DFT (PBEsol) run on boron antimonide in F4̄3m, (110) surface plane, 3.7 Å slab finished: ionization energy = 4.84 eV
vdW-DF-cx run on titanium iridium oxide (TiIrO₄) in Cmmm, In substituting for Ir, substituted fraction x = 1/4 finished: density of states within about 0.4 eV of the Fermi level = 0.356 states/eV per atom
DFT (LDA) run on Janus PtSSe, atomically thin sheet, N = 3 layers finished: cleavage energy = 0.47 J/m2
AM05 run on wurtzite aluminium antimonide, (101̄0) surface plane, 3.8 Å slab finished: electron affinity = 3.11 eV; vs lab value: AlSb (zincblende, F-43m): electron affinity = 3.64 eV (300 K)
r²SCAN+rVV10 run on Cr in Im-3m, (111) surface, 11.4 Å film (remark: doubtful: it includes the strain energy of another functional's geometry) finished: surface energy = 4.13 J/m2; vs lab value: Cr (bcc, Im-3m): mean surface energy = 2.2 J/m²
MACE-MPA-0 (machine-learned potential) run on tetragonal tungsten silicide, neutral W vacancy defect, 27-atom supercell, W-rich conditions finished: defect formation energy = 2.99 eV
GLLB-SC run on PbSe in Cmcm, sheet, 2 layers finished: calculated band gap = 2.07 eV; vs lab value: bulk PbSe (Fm-3m): band gap = 0.27 eV (powder, diffuse reflectance)
DFT (PBEsol) run on hexagonal diamond elemental silicon in P6₃/mmc, (101̄0) surface plane, hydrogen-terminated film, 9.9 Å thick finished: distance between the film's outermost nuclei other than H = 7.672 Å, shortest distance between two atoms other than H = 2.340 Å
MACE-MPA-0 (machine-learned potential) run on intermetallic PtCu₂ in Immm, (010) surface plane, 9.2 Å slab finished: surface energy = 1.56 J/m2
DFT (r2SCAN) run on Al₂ClF₅ in I4/mmm (remark: doubtful) finished: hole mass (harmonic mean over directions) = 1.796 m_e
MACE-MPA-0+D3(BJ) (machine-learned potential) run on GeSiO4 in P-421m finished: volume = 8.7 Å³/atom
optB88-vdW run on GeBi2Te4 in R-3m, neutral Bi-on-Ge antisite, 28-atom cell, from the pure elements finished: defect formation energy = 0.33 eV